According to r2SCAN with the coupling to phonons, PtCuSi (space group Pnma, #62) has a r2SCAN Sommerfeld coefficient of 2.87 mJ/(mol K²). According to r2SCAN, of the electrons alone, at long wavelengths, NaSi₃BO₈ (space group P1̄, #2) has a refractive index n of 1.567 and an optical birefringence of 0.014. In the lab, NaSi3BO8 (P-1) shows a refractive index of 1.573 (at 589 nm, greatest principal value, immersion on a universal stage in white light).